Task: estimate the Meep, on r2SCAN with the gap of HSE06 result for CaLaAgSeS₂ [Imm2, no. 44].
Answer: extinction ratio of the wire-grid polariser at a wavelength of 248 nm 39.8 dB and wire grid polarizer transmission (248 nm) 43 %

Q: What does r2SCAN+rVV10 give for SrCa(O₂)₂ [C2, no. 5]?
A: The mass per unit volume is 3.99 g/cc, the formation energy with respect to competing phases is 12 meV per atom and the E_coh is 4.78 eV atom⁻¹.

Q: What does hybrid DFT (HSE06) give for CaBiTe₄ [P-3m1, no. 164]?
A: The calculated minimum direct band gap is 0.97 eV.

Task: estimate the r2SCAN+rVV10 result for GaSbSe3 [R3m].
Answer: ΔH_f -0.42 eV atom⁻¹

Q: What does DFT (r2SCAN) give for PdTi4N3 [P63/mmc]?
A: The ΔH_f is -1.60 eV atom⁻¹.

Q: What does DFT (r2SCAN) give for GdYCu2O4 [R-3m]?
A: The mass per unit volume is 5.80 g/cc, the formation energy with respect to competing phases is 24 meV per atom and the E_coh is 5.95 eV atom⁻¹.

Q: What does hybrid DFT (HSE06) give for Ba3Y4O9 [R32]?
A: The calculated bandgap is 4.79 eV.
Measurements on Ba3Y4O9 (R3) find a band gap of 5.59 eV (powder, diffuse reflectance).

Q: What does ensemble Monte Carlo (on r2SCAN's valleys corrected by HSE06) give for Ge₃SiS₈ [P-42m, no. 111]?
A: The electron drift velocity at 100 kV/cm is 1.10 10⁷ cm/s.

Task: estimate the hybrid DFT (HSE06) result for GaAl₂N₃ [P6₃mc, no. 186].
Answer: calculated minimum direct band gap 4.59 eV, calculated electronic band gap E_g with SOC included 4.58 eV, mass per unit volume 4.28 g/cc and formation energy with respect to competing phases 7 meV per atom
When GaAl2N3 (alloy, P63mc) is measured, the band gap is 4.87 eV (film, optical transmittance and reflectance).

Q: What does r2SCAN+rVV10 give for LiScAl₂ [P4/mmm, no. 123]?
A: The calculated bandgap is 0.00 eV.

Q: What does r2SCAN+rVV10 give for the (001) surface of GeIrSe [Pbca]?
A: The ionisation energy is 5.66 eV.

Q: What does DFT (r2SCAN) give for CaPtIr₂O₆ [Cmmm, no. 65]?
A: The shear elastic modulus is 67 GPa and the Young's modulus of elasticity is 183 GPa.

Q: What does r2SCAN+rVV10 give for CsRu(CN)3 [R3m]?
A: The mass per unit volume is 3.70 g/cc, the formation energy with respect to competing phases is -69 meV per atom and the E_coh is 5.90 eV atom⁻¹.

Task: estimate the DFT (r2SCAN) result for a (1 1 1)-oriented surface of K₂BiIrO₆ [Fm-3m, no. 225].
Answer: electron work function 4.24 eV

Task: estimate the DFT (r2SCAN) result for a (1 0 0)-oriented surface of Ba₄Re₆O₁₉ [I23, no. 197].
Answer: surface formation energy 1.10 J/m^2

Q: What does HSEsol give for BeGeN2 [Pmc21]?
A: The ΔH_f is -0.80 eV atom⁻¹.

Q: What does DFT (r2SCAN) give for Na₄Li₂GeSbS₂ [I4/mmm, no. 139] (element: Sb)?
A: The isomer shift range δ_max − δ_min over the ¹²¹Sb sites is 0.00 mm/s and the ¹²¹Sb quadrupole coupling constant is 9.08 mm/s.

Q: What does r2SCAN+rVV10 give for a (2 2 1)-oriented surface of ZnGaAl₂ [P4/mmm, no. 123]?
A: The electron work function is 4.15 eV.

Q: What does hybrid DFT (HSE06) give for OsAsS [Pbca, no. 61]?
A: The calculated bandgap is 1.71 eV.
In experiments on OsAsS (P21/c), the band gap is 1.3 eV.

Q: What does hybrid DFT (HSE06) give for Rb₂Se₂O₇ [C2/c, no. 15]?
A: The calculated minimum direct band gap is 5.42 eV.

Q: What does DFT (r2SCAN) give for AgGaSi₂As₄ [I-4, no. 82]?
A: The net magnetization is 0.00 μB per atom.

Q: What does hybrid DFT (HSE06) give for K₃Na₂AlGe₂S₈ [P1, no. 1]?
A: The calculated bandgap is 3.85 eV.

Q: What does r2SCAN+rVV10 give for Ag₂MgGeTe₄ [Pc, no. 7]?
A: The lattice thermal conductivity along the a axis at 300 K from the Boltzmann transport equation with r2SCAN is 0.69 W/m·K, the lattice contribution to the thermal conductivity along b at 300 K (Boltzmann transport, r2SCAN meta-GGA) is 0.57 W/m·K, the c-axis κ_lat at 300 K from first-principles Boltzmann transport (r²SCAN) is 0.68 W/m·K, the thermal-conductivity-weighted median phonon mean free path at 300 K from r2SCAN BTE calculations is 36.2 nm, the r2SCAN-BTE orientationally averaged lattice thermal conductivity at 300 K in the isotopically pure limit is 0.65 W/m·K and the 4ph scattering rate Γ_4ph normalised by the total rate for heat-carrying modes at 300 K (BTE with r2SCAN force constants) is 25.5 %.

Q: What does r2SCAN+U give for NiO2 [Pnma]?
A: The shear elastic modulus is 99 GPa and the Young's modulus of elasticity is 248 GPa.